First-principles data

CaScO(BO3) in Pnma; r²SCAN; mean atomic volume 11.5 A^3/atom; vs measured: volume = 11.65 Å³/atom (296 K, diffraction)
TlAg2GaSe4 in I-4; r²SCAN+rVV10; mean atomic volume 26.6 A^3/atom
Rb3Ag3Bi2 in R-3m; r²SCAN+rVV10; mean atomic volume 33.9 A^3/atom
K2CuP in Cmcm; r²SCAN; mean atomic volume 26.0 A^3/atom
ZnAlPS in Pmm2; r²SCAN; mean atomic volume 20.0 A^3/atom
beta-cadmium diphosphide in P43212; r²SCAN+rVV10; mean atomic volume 23.1 A^3/atom; vs measured: volume = 23.04 Å³/atom (diffraction)
TiTaO4 in I41md; r²SCAN+U; mean atomic volume 11.4 A^3/atom
HfPtGe in Pnma; GGA-PBEsol; mean atomic volume 16.5 A^3/atom